[PET-MAD-S 1.6 (machine-learned potential)] ordered Mg₀.₅Zn₀.₅O (space group R-3m): volume per atom = 9.5 Å³/atom
[PET-OMAD-S (machine-learned potential)] La3YS4 (space group Cmmm): volume per atom = 23.4 Å³/atom
[rev-vdW-DF2] SnO (space group P213): volume per atom = 18.2 Å³/atom [experiment: SnO (P4/nmm): volume = 18.13 Å³/atom (296 K, diffraction)]
[r²SCAN] Bi₂VSbO₈ (space group I-4): volume per atom = 13.2 Å³/atom
[r2SCAN0] SrGaScS4 (space group P4/nbm): volume per atom = 24.8 Å³/atom
[MACE-MPA-0 (machine-learned potential)] Hf4Ir4Bi3Sb (space group P-43m): volume per atom = 22.1 Å³/atom
[LDA+SOC] KCuC₂ (space group P4/mmm): volume per atom = 20.5 Å³/atom [experiment: KCuC2 (P42/mmc): volume = 22.92 Å³/atom (diffraction)]
[GGA-PBEsol] Zn₂TiO₄ (space group P-3m1): volume per atom = 11.3 Å³/atom [experiment: Zn2TiO4 (P4322): volume = 10.81 Å³/atom (diffraction)]
[rev-vdW-DF2] AlSe (space group R3m): volume per atom = 25.2 Å³/atom
[HSE] Ir₂PtNiAl₂ (space group P4mm): volume per atom = 13.2 Å³/atom
[PET-OMat-S (machine-learned potential)] ordered Cd₀.₈Zn₀.₂S₀.₈Se₀.₂ (space group R3m), (0001) biaxial strain, ε = +3.6%: volume per atom = 26.8 Å³/atom
[r2SCAN+rVV10] Sr2FeO2F2 (space group I4/mmm): volume per atom = 14.5 Å³/atom
[WC] LiZrIrSn (space group F-43m): volume per atom = 16.6 Å³/atom
[SevenNet-l3i5 (machine-learned potential)] SnCdZnO₃ (space group P-3m1): volume per atom = 13.3 Å³/atom
[HISS+SOC] ordered Mg₀.₅Cd₀.₅Se (space group I-42d): volume per atom = 27.3 Å³/atom
[r2SCAN+rVV10] MnTe₂ (space group P-3m1): volume per atom = 26.3 Å³/atom [experiment: MnTe2 (Pa-3): volume = 27.89 Å³/atom (diffraction)]
[PET-MAD-S 1.6 (machine-learned potential)] ZnInAlO4 (space group Imma): volume per atom = 11.0 Å³/atom
[HSE] stannite Cu2ZnSiTe4 (space group I-42m), at 6 GPa: volume per atom = 24.6 Å³/atom
[HSE] ScV₃N₄ (space group Cmmm): volume per atom = 9.0 Å³/atom
[HSE12s] HfTiW4 (space group F-43m): volume per atom = 17.6 Å³/atom
[r²SCAN] Ca₂InO₃F (space group P4/nmm): volume per atom = 14.5 Å³/atom
[rVV10] ZrSe₂I₂ (space group C2/m), (001) biaxial strain, ε = -1%: volume per atom = 32.4 Å³/atom
[MACE-MPA-0 (machine-learned potential)] Mo3Mn3Ir3SiGe2 (space group Imm2): volume per atom = 14.0 Å³/atom
[r2SCAN+D3(BJ)-ATM] CuIn₄AlTe₈ (space group P-42m): volume per atom = 33.7 Å³/atom